Calculations on orthorhombic Ca3Y in #65 (external pressure of 2 GPa) with GGA-PBEsol yield an electronic density of states near the Fermi level (within about 0.2 eV) of 1.716 states/eV per atom and a Fermi-surface average of vF of 1.563 10⁵ m/s.
Calculations on tetragonal Ti2Co2Cu2GaAl in #115 with SevenNet-l3i5 (machine-learned potential) (remark: doubtful: it relaxed to a cell whose proportions differ from the given one's by over 8%) yield a softest optical mode frequency at q = 0 (negative if unstable) of 95.59 cm⁻¹.
Calculations on monoclinic Ge3SiC in #8 with SevenNet-l3i5 (machine-learned potential) yield a softest optical mode frequency at q = 0 (negative if unstable) of 67.08 cm⁻¹.
With HSE06 hybrid DFT, we obtain for CsCl-type LaSb in Pm-3m (remark: doubtful: it includes the strain energy of another functional's geometry) an E_form of -1.19 eV atom⁻¹. Experimentally, LaSb (NaCl type, Fm-3m) has a formation enthalpy of -70.8 kcal/mol.
With HSE06 hybrid DFT, we obtain for tetragonal B5N4P in #119 a theoretical band-gap energy of 1.38 eV.
Calculations on MoTa3Co7Cu in P3m1 with GGA-PBEsol yield an electronic density of states near the Fermi level (within about 0.4 eV) of 1.393 states/eV per atom, a degree of spin polarisation around EF of -11.39 % and a maximum spin magnetic moment on a single atom of 0.796 μ_B.
With GGA-PBEsol, we obtain for triclinic Sc4SiGe3 in #2 (P-1 ordered phase, 25% dissimilar pairs) an electronic density of states near the Fermi level (within about 0.4 eV) of 0.516 states/eV per atom and an energy difference ΔE with respect to the Cm ordered configuration of -1.715 meV per atom.
With MACE-MPA-0 (machine-learned potential), we obtain for In2O3 in C2/m (+1.5% biaxial strain in the (001) plane) a mean atomic volume of 12.9 A^3/atom. Experiment gives unstrained In2O3 (R-3c) a volume of 12.61 Å³/atom (diffraction).
Calculations on orthorhombic Cs2Na2HfSe4 in #21 (at the lattice parameters of Cs2Ag2HfSe4) with vdW-DF3-opt1 yield a theoretical min. direct gap of 2.714 eV.
With MACE-MPA-0 (machine-learned potential), we obtain for MgZrFeGe2 in C2/m an incompressibility of 107 GPa.
With HSE06+D3, we obtain for tetragonal tellurium dioxide (TeO2) in #135 (remark: doubtful: two programs disagree under rev-vdW-DF2) a theoretical band-gap energy of 4.80 eV. As measured, TeO2 (amorphous) has an optical gap of 3.37 eV.
Calculations on trigonal Hf3SnS7Se in #156 with B3PW91 yield a theoretical band-gap energy of 1.65 eV.